As measured, unstrained LiTaO3 (R3c) has a volume of 10.57 Å³/atom (293 K, diffraction). ferroelectric LiTaO3 (space group R3c) (+1% uniaxial strain along [11-20]) was studied in DFT-PBEsol, where its volume per atom equals 11 A^3/atom.
Experiment gives AlN (P63mc) a volume of 10.43 Å³/atom (diffraction). wurtzite AlN (space group P63mc) was studied in PET-MAD-S 1.6+D3(BJ) (machine-learned potential), where its volume per atom equals 10 A^3/atom.
Nb3AsP2 (space group Cm) ((010)-plane biaxial strain: +1%) was studied in PET-MAD-S 1.6 (machine-learned potential), where its volume per atom equals 17 A^3/atom.
Within DFT-PBEsol, In3GaP3As (space group Pmm2) is found to have a volume per atom of 25 A^3/atom.
Hf3Mo3CN5 (space group P3m1) was studied in DFT-PBE, where its volume per atom equals 11 A^3/atom.
Within r2SCAN+rVV10, HfPdS4 (space group P2/m) is found to have a volume per atom of 20 A^3/atom.
Within DFT-PBEsol, CuSn3 (space group P6_3/mmc) is found to have a volume per atom of 24 A^3/atom.
K3BiNb2O9 (space group P4mm) (+1.2% biaxial strain in the (001) plane) was studied in DFT-PBE, where its volume per atom equals 14 A^3/atom.
SnSi2Ge3 (space group I-4m2) (+2% biaxial strain in the (001) plane) was studied in GFN1-xTB (tight binding), where its volume per atom equals 25 A^3/atom.
Measurements on unstrained TiN (Fm-3m) find a volume of 9.49 Å³/atom (diffraction). Within DFT-PBE, rocksalt TiN ((110)-plane biaxial strain: +2%) is found to have a volume per atom of 10 A^3/atom.
Experimentally, BaTiO3 (Amm2) has a volume of 12.85 Å³/atom (diffraction). Within SevenNet-0 (machine-learned potential), orthorhombic BaTiO3 is found to have a volume per atom of 14 A^3/atom.
Within DFT-r2SCAN, RuNiAl2 (space group P4/mmm) (uniaxially strained by +1.6% along [001]) is found to have a volume per atom of 13 A^3/atom.
Within DFT-r2SCAN, NaSbTe2 (space group P3m1) is found to have a volume per atom of 40 A^3/atom.
Mg3Zn2O5 (space group I4/mmm) was studied in rigid-ion Morse (force field), where its volume per atom equals 9 A^3/atom.
In experiments on unstrained HfRh3 (Pm-3m), the volume is 14.96 Å³/atom (diffraction). Within r2SCAN+SOC, Cu3Au-type HfRh3 ((001)-plane biaxial strain: -2.4%) is found to have a volume per atom of 15 A^3/atom.
Experimentally, SnO2 (P42/mnm) has a volume of 11.92 Å³/atom (diffraction). fluorite-type SnO2 was studied in DFT-PBEsol, where its volume per atom equals 11 A^3/atom.
Within DFT-PBE, Fe2Pt2Co3 (space group I4/mmm) is found to have a volume per atom of 13 A^3/atom.
Within GFN1-xTB (tight binding), MoNbSe4 (space group P-6m2) (under 6 GPa pressure) is found to have a volume per atom of 17 A^3/atom.
Within PET-MAD-S 1.6 (machine-learned potential), TiAs (space group P6_3/mmc) is found to have a volume per atom of 17 A^3/atom.
SrYPt4C4 (space group F222) was studied in MACE-MPA-0 (machine-learned potential) (remark: doubtful: it relaxed to a cell whose proportions differ from the given one's by over 8%), where its volume per atom equals 15 A^3/atom.
Within DFT-r2SCAN, MgZn4O5 (space group Cm) (+1% biaxial strain in the (100) plane) is found to have a volume per atom of 12 A^3/atom.
Within DFT-PBEsol, HfSnO2Se2 (space group Cmmm) (at 16 GPa) is found to have a volume per atom of 16 A^3/atom.
Within DFT-PBE, HfS2 (space group Pca21) is found to have a volume per atom of 20 A^3/atom.
defect chalcopyrite ZnGa2Se4 was studied in PET-OMat-S (machine-learned potential), where its volume per atom equals 25 A^3/atom.
Mg7Ta (space group Fm-3m) (+2% uniaxial strain along [001]) was studied in DFT-PBE, where its volume per atom equals 21 A^3/atom.
As measured, Ca3BN3 (P4/mmm) has a volume of 14.78 Å³/atom (diffraction). Within DFT-PBEsol, Ca3BN3 (space group P4/mmm) is found to have a volume per atom of 14 A^3/atom.
Within MACE-MPA-0 (machine-learned potential), RuNi (space group R-3m) is found to have a volume per atom of 13 A^3/atom.
Within r2SCAN+D3(BJ), Ga2CS (space group R3m) (+1% uniaxial strain along [0001]) is found to have a volume per atom of 16 A^3/atom.
Ga2TeSe (space group R3m) was studied in PET-OMat-S+D3(BJ) (machine-learned potential), where its volume per atom equals 27 A^3/atom.
Within SevenNet-l3i5 (machine-learned potential), HfZr2TiO8 (space group Cmmm) is found to have a volume per atom of 13 A^3/atom.
Within PET-OMat-S (machine-learned potential), LuYO3 (space group P3m1) (uniaxially strained by -1% along [11-20]) is found to have a volume per atom of 13 A^3/atom.
RhCuAl (space group Fmmm) was studied in DFT-PBE, where its volume per atom equals 14 A^3/atom.